Computed values

With DFT-PBEsol, we obtain for TaO2F (P4/mmm) (+0.75% uniaxial strain along [110]) a unit-cell parameter a of 3.868 Å, a unit-cell parameter c of 4.061 Å, a crystal density of 6.340 g/cm³, a mean nearest-neighbour distance of 1.958 Å, a minimum first-shell distance around O of 1.934 Å and a longest O–neighbour distance in the first coordination sphere of 1.934 Å. Calculations on Zn2As2O7 (C2/m, no. 12) with DFT-PBEsol yield a crystal density of 4.981 g/cm³, a mean nearest-neighbour distance of 1.768 Å, a unit-cell parameter a of 6.465 Å, a b-axis lattice constant of 8.589 Å, a unit-cell parameter c of 4.824 Å and a lattice parameter β (conventional cell) of 102.2 °. Calculations on a freestanding sheet of VSn3S8 (both in-plane lattice constants changed by +3%) with rSCAN (remark: doubtful: the cells may be in different spin or electronic states, so their differences needn't come from the stated change) yield an electron work function of 6.75 eV. Calculations on Ga3PAsBi (Imm2, no. 44) with DFT (LDA) (remark: without LO-TO splitting) yield an ω_max(Γ) of 332 cm-1. Calculations on BaSrZr2O6 (Amm2, no. 38) ([001] axis strained uniaxially by +1.2%) with rigid-ion Morse (force field) (remark: doubtful) yield a mean atomic volume of 14.7 Å^3/atom. With DFT-PBEsol, we obtain for Pb2Sn4S3Se3 (P2/m, no. 10) a unit-cell parameter a of 7.236 Å, a b-axis lattice constant of 4.176 Å, a unit-cell parameter c of 10.21 Å, a crystal density of 6.577 g/cm³, a mean nearest-neighbour distance of 2.938 Å and a lattice parameter β (conventional cell) of 90.04 °. Calculations on Sn2Ge5Si (P3m1, no. 156) with GFN1-xTB (tight binding) yield a mean atomic volume of 26.0 Å^3/atom. Calculations on orthorhombic CaVO3 (Pnma, no. 62) with PBE+U yield a formation energy of -2.95 eV per atom. With DFT-r2SCAN, we obtain for Ge2N2O (Imm2, no. 44) a harmonic average of the effective mass of holes over crystal directions of 1.369 m₀. Calculations on a freestanding sheet of NbSe2 (both in-plane lattice constants changed by +0.75%) with DFT (LDA) (remark: without LO-TO splitting) yield an ω_max(Γ) of 289 cm-1. Calculations on a freestanding sheet of WSSe with LAK (remark: doubtful) yield an E_vac − E_VBM of 6.01 eV. Calculations on YSc4InN6 (Cm, no. 8) (sheared by +3.6% between the [010] and [001] axes) with DFT-PBEsol (remark: doubtful) yield an ε(0) of 58.4. Calculations on rock-salt InSe (Fm-3m, no. 225) with PET-OMat-S (machine-learned potential) yield a mean atomic volume of 26.1 Å^3/atom. With DFT-PBEsol, we obtain for CuPdNiGa (F-43m, no. 216) an average DOS within approximately ±0.2 eV of the Fermi level of 0.545 states/eV per atom and an average Fermi velocity of 5.515 10⁵ m/s. Calculations on Ni3SnPbS2 (R-3m, no. 166) (+3% equibiaxial strain in (0001)) with PBE+rVV10L yield an average DOS within approximately ±0.2 eV of the Fermi level of 0.501 states/eV per atom. With MACE-MPA-0 (machine-learned potential), we obtain for WRuCo6 (P-6m2, no. 187) a mean atomic volume of 11.6 Å^3/atom. Calculations on MgF2 (P6_3/mmc, no. 194) with HSE06@PBE yield a calculated min. direct gap of 8.039 eV. In experiments on MgF2 (P42/mnm), the optical gap is 11.8 eV (single crystal, approximate one-photon absorption edge). With DFT-PBEsol, we obtain for PtNi3SiGe3 (Pm, no. 6) (-0.8% equibiaxial strain in (001)) an average DOS within approximately ±0.2 eV of the Fermi level of 0.329 states/eV per atom, an energy relative to the unstrained structure of 1.532 meV per atom and a direction-averaged in-plane stress σ_ip (positive for tension) of -2.062 GPa. With DFT-PBEsol, we obtain for ZrTi2N3 (P-3m1, no. 164) (at 5 GPa) a lowest ω_opt(Γ) (< 0 if imaginary) of 178.2 cm-1. With DFT-PBEsol, we obtain for SbTaO4 (Pmn21) an ε(0) of 76.0. With DFT-PBE, we obtain for CsSrBr3 (P1, no. 1) (at 2 GPa) a longest Sr–neighbour distance in the first coordination sphere of 2.919 Å and a relative change in volume ΔV/V_0 of -9.106 %. With RPBE, we obtain for Mo3ReS4Se4 (P3m1, no. 156) (under biaxial strain of +2% in the (0001) plane, other dimensions fixed) (remark: doubtful) an average DOS within approximately ±0.4 eV of the Fermi level of 0.291 states/eV per atom. Calculations on Suzuki phase Li6MgF8 (-1% equibiaxial strain in (110)) with HSE06@PBE yield a calculated min. direct gap of 10.82 eV. Calculations on TiGeSi (Fdd2, no. 43) (-0.8% equibiaxial strain in (001)) with DFT-PBEsol yield a mean atomic volume of 14.5 Å^3/atom. Calculations on ZnAl2S4 (Fd-3m) (+1.6% uniaxial strain along [110], other dimensions held) with PBE+rVV10L yield a CBM effective mass of 0.31 m₀. Calculations on Cu2AlGaS4 (I-4) (-1% biaxial strain in the (001) plane) with DFT-PBE yield a unit-cell parameter a of 5.300 Å, a unit-cell parameter c of 10.71 Å, a crystal density of 3.884 g/cm³, a mean nearest-neighbour distance of 2.293 Å, a minimum first-shell distance around Ga of 2.316 Å and a longest Ga–neighbour distance in the first coordination sphere of 2.316 Å. Calculations on BaFeO3 (Pm-3m, no. 221) (keeping the SrFeO3 lattice) with DFT-r2SCAN yield a magnetic moment of 0.77 μB per atom. Experiment gives unstrained BaFeO3 (cubic perovskite, Pm-3m) a saturation moment per atom of 0.7 μB (powder, in a saturating field, magnetisation). Calculations on TiCrAlC (P3m1, no. 156) ([0001] axis strained uniaxially by +1.5%) with SevenNet-0 (machine-learned potential) yield a mean atomic volume of 12.5 Å^3/atom. Calculations on antifluorite Li2O with DFT-PBE yield a shear modulus (VRH average) of 64.14 GPa, a modulus of elasticity (Hill average) of 150.3 GPa, an elastic stiffness c11 of 198.8 GPa, an elastic stiffness c12 of 14.98 GPa and an elastic stiffness c44 of 50.24 GPa. As measured, it has a Young's modulus of 140 GPa (ceramic), a C11 of 216 GPa, a C12 of 21.5 GPa (300 K, inelastic neutron scattering) and a C44 of 59 GPa (300 K, inelastic neutron scattering). With PBEsol+D3(BJ), we obtain for InGaS2 (R3m, no. 160) (keeping the InGaSe2 lattice) an elastic stiffness c33 of 9.22 GPa and an elastic stiffness c44 of 8.42 GPa. With MS2, we obtain for Li2MgSn (Fm-3m, no. 225) an average DOS within approximately ±0.2 eV of the Fermi level of 0.223 states/eV per atom and an average Fermi velocity of 8.181 10⁵ m/s. Calculations on BaCu2As2 (I4/mmm, no. 139) with DFT-PBEsol yield a DOS(E_F) of 0.473 states/eV per atom.